B2 IrAl (Pm-3m) / DFT-PBE / density ρ 13.27 g/cm3 / mean nearest-neighbour distance 2.612 angstrom / a-axis lattice constant 3.016 angstrom / average Ir-site bond length (8 nearest neighbors) 2.612 angstrom; vs measured: density 13.709 g/cm³ (X-ray), a = 2.983 Å (powder)
GdScO3 (P3m1) / DFT-PBE / heat of formation -3.4 eV/atom
tetragonal Ti2PbSrO6 (P4/mmm), (001) in-plane biaxial strain of -1% / MACE-MPA-0 (machine-learned potential) / volume 12 Å3/atom
orthorhombic NiCoFe2 (Pmma), (010) biaxial strain, ε_∥ = +3%, ε_⊥ = 0 / SevenNet-l3i5 (machine-learned potential) / E_strained − E_unstrained 31.83 meV per atom / ⟨σ_∥⟩ (tension positive) 14.49 GPa